DFT results

NiTe2 (nickel ditelluride) (Pa-3, no. 205) was studied in r2SCAN meta-GGA, where its shear modulus G equals 45.2 GPa, its tensile modulus equals 104 GPa, its negative ratio of transverse to axial strain equals 0.15, its density ρ equals 7.70 g/cm^3, its B equals 50.1 GPa and its A_U equals 0.00. Measurements on NiTe2 (P-3m1) find a bulk modulus of 53.3 GPa (synchrotron powder XRD at room temperature). Measurements on NiTe2 (melonite, P-3m1) find a density of 7.58 g/cm³ (298 K, X-ray cell volume).
CoIr6Pt (C2/m, no. 12) was studied in r2SCAN meta-GGA, where its shear modulus G equals 188 GPa, its tensile modulus equals 475 GPa, its negative ratio of transverse to axial strain equals 0.27, its density ρ equals 20.9 g/cm^3, its B equals 337 GPa and its A_U equals 0.24.
Sr2Pd4Ge3Bi (P-4m2) was studied in r2SCAN meta-GGA, where its shear modulus G equals 22.8 GPa, its tensile modulus equals 63.0 GPa, its negative ratio of transverse to axial strain equals 0.38, its density ρ equals 8.06 g/cm^3, its B equals 86.7 GPa and its A_U equals 0.61.
CrSnO(BO3) (Pnma, no. 62) was studied in r²SCAN+U, where its shear modulus G equals 60.8 GPa, its tensile modulus equals 151 GPa, its negative ratio of transverse to axial strain equals 0.24, its density ρ equals 4.86 g/cm^3, its B equals 92.8 GPa and its A_U equals 1.8.